{"formula": "B2 IrAl", "sg": "Pm3̄m, no. 221", "case": "(110)-oriented surface, 10.6 Å thick film", "xc": "PBE", "remark": "doubtful: it includes the strain energy of another functional's geometry", "specific surface energy [J/m2]": 1.95}
{"formula": "CaPbS₂", "sg": "R3̄m, no. 166", "case": "selenium on the sulfur site (Se_S), substituted fraction x = 1/14", "xc": "PET-MAD-S 1.6 (machine-learned potential)", "ΔE_sub [eV]": 0.23}
{"formula": "CoCuSi2", "case": "(010) film, about 12 Å thick (on the ordered crystal's own axes), with Au for the outermost Cu", "xc": "LDA", "density of states within about 0.2 eV of the Fermi energy [states/eV per atom]": 0.531}
{"formula": "In₃GaP₂As₂", "sg": "Pm, no. 6", "case": "neutral indium-on-gallium antisite defect (In_Ga), simulation box of 32 atoms", "xc": "PBEsol", "average outward breathing displacement of the defect's nearest neighbours [Å]": 0.136, "maximum host-atom displacement [Å]": 0.149}
{"formula": "MnCoPdNi", "sg": "Pmm2, no. 25", "xc": "PBEsol", "polycrystalline P-wave velocity [km/s]": 5.609, "transverse acoustic velocity v_T in polycrystalline form [km/s]": 2.961, "θ_D from the mean sound velocity [K]": 428.1}
{"formula": "GaAl3As3Sb", "sg": "Cm", "case": "(010) surface, 10.2 Å film", "xc": "PBEsol", "electron affinity (EA) [eV]": 4.52}
{"formula": "B2 YIr", "xc": "r2SCAN", "V/N [Å3/atom]": 20.0, "experiment": "volume 19.65 Å³/atom (diffraction)"}
{"formula": "Pd4S", "sg": "P-421c", "case": "(100) surface, 7.6 Å film", "xc": "LDA", "density of states within about 0.2 eV of the Fermi energy [states/eV per atom]": 0.626}
{"formula": "Ca3SSe2", "sg": "P-6m2", "case": "(11-20) surface, 8.2 Å film", "xc": "revPBE+D3(BJ)", "E_vac − E_VBM [eV]": 4.77}
{"formula": "1T-TiS2", "sg": "P-3m1", "xc": "GFN1-xTB (tight binding)", "remark": "doubtful: it relaxed to a cell whose proportions differ from the given one's by over 8%", "density of states within about 0.4 eV of the Fermi energy [states/eV per atom]": 0.575}
{"formula": "MgAg₂", "sg": "Immm, no. 71", "case": "(001)-oriented surface, 4.4 Å thick film", "xc": "PBE+SOC", "vacuum work function [eV]": 3.92}
{"formula": "NiAg₂Cu₂Al₅", "sg": "Cm, no. 8", "case": "(010)-oriented surface, 4.1 Å thick film", "xc": "r2SCAN", "vacuum work function [eV]": 4.51}
{"formula": "TiN", "case": "(110) slab, thickness ≈ 8 Å, Ta substituted for the outermost Ti", "xc": "PBE", "vacuum work function [eV]": 4.06}
{"formula": "beta-CuGaO₂", "case": "(100)-oriented surface, 13.3 Å thick film", "xc": "HSE06", "calculated energy gap [eV]": 1.03, "experiment": "bulk CuGaO2 (Pna21): band gap 1.47 eV (powder, diffuse reflectance absorption edge)"}
{"formula": "Sn3GeO8", "sg": "Immm", "case": "Ga substituting for Sn (site 1 of 2), 1 in 6", "xc": "PBEsol", "a [Å]": 6.214, "cell parameter along the b axis [Å]": 6.593, "lattice parameter c [Å]": 6.634, "average bond length at the dopant site (6 nearest neighbors) [Å]": 2.007, "change in cell volume per atom [%]": -1.629}
{"formula": "HfTiS₂Se₂", "sg": "P2/m, no. 10", "xc": "LDA (VWN)", "density of states within about 0.2 eV of the Fermi energy [states/eV per atom]": 0.178}
{"formula": "BaZrO3", "sg": "I4/mcm", "case": "neutral O vacancy (site 1 of 2), 30-atom cell, from the pure elements", "xc": "MACE-MPA-0 (machine-learned potential)", "energy of formation [eV]": 6.07}
{"formula": "GaAlAs₂", "sg": "P3m1, no. 156", "case": "cadmium on the gallium site (Cd_Ga) (site 3 of 3), substituted fraction x = 1/9", "xc": "SevenNet-l3i5 (machine-learned potential)", "ΔE_sub [eV]": 0.71}
{"formula": "InGaAs2", "sg": "Pmn21", "case": "(100) surface, 4.1 Å film", "xc": "r2SCAN", "mean NN distance [Å]": 2.447, "film thickness t from the outermost nuclear positions [Å]": 2.725, "separation of the closest pair of atoms [Å]": 2.394}
{"formula": "Al₂PSb", "sg": "P3m1, no. 156", "case": "(112̄0)-oriented surface, 6.1 Å thick film", "xc": "HSE06@PBE", "calculated energy gap [eV]": 1.20}
{"formula": "LiCuS", "sg": "P42/mmc", "xc": "PBE+D3", "harmonic mean of the directional hole effective masses [m_e]": 0.301}
{"formula": "Mg2GeSiN4", "sg": "P21", "case": "Sb substituting for Si, 1 in 4", "xc": "PBEsol+D3", "remark": "doubtful: it includes the strain energy of another functional's geometry", "ΔE_sub [eV]": 6.39}
{"formula": "TlSe-type TlInSe₂", "case": "(101)-oriented surface, 5.2 Å thick film", "xc": "PBEsol", "mean NN distance [Å]": 2.751, "film thickness t from the outermost nuclear positions [Å]": 4.188, "separation of the closest pair of atoms [Å]": 2.598}
{"formula": "TaMoS₃Se", "sg": "P3m1, no. 156", "case": "iodine on the sulfur site (I_S) (site 1 of 3), substituted fraction x = 1/12", "xc": "LDA", "remark": "doubtful: it includes the strain energy of another functional's geometry", "ΔE_sub [eV]": 0.30}